Calculated properties

Calculations on BaSn$_2$ [Pnma] with PET-OMat-S (machine-learned potential) yield an average volume per atom of 37.9 Å3/atom. In experiments on BaSn2 (P-3m1), the volume is 34.65 Å³/atom (293 K, diffraction).
With MACE-MPA-0 (machine-learned potential), we obtain for Cr$_2$InC [R3m] an average volume per atom of 12.7 Å3/atom.
Calculations on YBiO$_2$Se [Cmcm] (+1.2% (100) biaxial strain) with r2SCAN yield a hole effective mass (harmonic mean over directions) of 0.631 m0, a ΔE vs. the undeformed cell of 2.627 meV per atom and a mean in-plane normal stress in the tension-positive convention of 1.916 GPa.
With LAK, we obtain for K2NiF4-type Ba$_2$ZrO$_4$ a calculated minimum direct energy gap of 3.906 eV.
Calculations on Ge$_4$Sn$_2$SeTe$_5$ [P3m1] with MACE-MPA-0 (machine-learned potential) yield a heat of formation of -0.19 eV atom⁻¹.
Calculations on In$_3$AlNP$_3$ [Amm2] (fixed Ga$_3$AlNP$_3$ cell) with GFN1-xTB (tight binding) (remark: doubtful: this method may have relaxed the cell to another structure than the given one) yield a K$_0$ of 69 GPa.
Calculations on HgTe [P63/mmc] (at 2 GPa) with HISS (remark: doubtful: it relaxed to a cell whose proportions differ from the given one's by over 8%) yield an average volume per atom of 33.4 Å3/atom. In the lab, HgTe (F-43m) at ambient pressure shows a volume of 33.85 Å³/atom (diffraction).
With TPSS, we obtain for K5H4Cl [R-3m] (remark: doubtful) an electron effective mass m* of 0.68 m0.
Calculations on Ba$_2$PbWO$_6$ [C2/m] with PBEsol yield a Θ$_D$ (elastic) of 256.3 K.
With HSE06, we obtain for Zr2Hf2PtSe10 [P3m1] (+0.75% uniaxial strain along [11-20]) a calculated band gap of 0.65 eV.
With r²SCAN+D3(BJ), we obtain for CH$_7$P$_7$O$_4$ [Pc] (remark: doubtful) a hole effective mass (harmonic mean over directions) of 1.509 m0.
With mBEEF, we obtain for FeCo$_5$Al$_4$ [P4/mmm] a DOS near E$_F$ (about ±0.2 eV) of 0.235 states/eV per atom, a near-E$_F$ spin polarization of 49.45 % and a max. atomic spin moment m$_s$ of 2.987 Bohr magnetons.
Calculations on TiO2(B) [C2/m] (+4.5% shear strain between [001] and [010]) with HSE06 yield a calculated band gap of 4.42 eV. In the lab, TiO2 (TiO2 (B), C2/m) shows a band gap of 3.0 eV (n-type).
With HSE06, we obtain for FePdMg$_2$N [P4/mmm] a DOS near E$_F$ (about ±0.2 eV) of 0.117 states/eV per atom, a near-E$_F$ spin polarization of -51.63 % and a max. atomic spin moment m$_s$ of 2.941 Bohr magnetons.
Calculations on CdSrPBr [R3m] with PBEsol yield an elastic tensor component C$_{11}$ of 80.37 GPa, an elastic tensor component C$_{12}$ of 22.71 GPa, an elastic tensor component C$_{13}$ of 7.10 GPa, an elastic tensor component C$_{33}$ of 23.59 GPa and an elastic tensor component C$_{44}$ of -0.76 GPa.
With DD-r²SCANH, we obtain for C$_8$H$_6$BrN$_3$O$_2$ [P$\bar{1}$] (ε$_{biax}$ = +2.4% in the (001) plane, all other strains zero) a calculated band gap of 5.52 eV.